Simulation summary

alpha-AlLiO2, -1.2% biaxial strain in the (0001) plane / PBEsol+D3 / strain energy 3.672 meV per atom / direction-averaged in-plane stress σip (positive for tension) -6.338 GPa
alpha-Cr / PBEsol / density of states N(E) averaged over approximately EF ± 0.2 eV 0.687 states/eV per atom / mean magnitude of the group velocity on the Fermi surface 5.403 10⁵ m/s / G_VRH 130.0 GPa / polycrystalline Young's modulus (Hill) 338.4 GPa / elastic stiffness coefficient c11 534.0 GPa / elastic stiffness coefficient c12 159.1 GPa; vs observed: shear modulus = 115 GPa (bcc, polycrystal), Young's modulus = 279 GPa (bcc), C11 = 350 GPa (single crystal, 300 K), C12 = 67.8 GPa (bcc, single crystal, 298 K)
cubic As2O3 / SevenNet-l3i5+D3(BJ) (machine-learned potential) / G_VRH 9.42 GPa / polycrystalline Young's modulus (Hill) 22.10 GPa / elastic stiffness coefficient c11 21.10 GPa / elastic stiffness coefficient c12 6.33 GPa / elastic stiffness coefficient c44 11.09 GPa / ν_VRH 0.173; vs observed: As2O3 (amorphous): shear modulus = 4.5 GPa, Young's modulus = 11.9 GPa, Poisson's ratio = 0.32
Co5Pd3Pb2Ge2 (Pmm2), at 4.5 GPa / PBE / density of states N(E) averaged over approximately EF ± 0.4 eV 0.966 states/eV per atom / spin polarization ratio near the Fermi energy -25.17 % / largest local spin magnetic moment μ_spin 1.166 μB
monoclinic CSi4 (C2/m) / Tersoff (force field) (remark: doubtful: it relaxed to a cell whose proportions differ from the given one's by over 8%) / atomic volume 15.6 A^3/atom
wurtzite AlN, +1.5% biaxial strain in the (0001) plane, other dimensions held / r2SCAN / minimum optical phonon frequency ω_min at the Γ point (imaginary modes negative) 252.8 cm^-1 / average ε∞ 4.250 / orientationally averaged refractive index in the long-wavelength limit 2.062 / Δn (ne − no) 0.040; vs observed: unstrained AlN (P63mc): electronic permittivity = 4.6, refractive index = 2.15 (infrared)
tetragonal Ca2LaO6Ta (I4/m) / PBE (remark: doubtful) / orientationally averaged effective hole mass (harmonic average) 1.583 m_e
trigonal ordered In0.5Ga0.5N (P3m1) / LAK / computed Eg 1.04 eV; vs observed: In0.5Ga0.5N (alloy, wurtzite, P63mc): band gap = 1.75 eV (film, 295 K, optical absorption)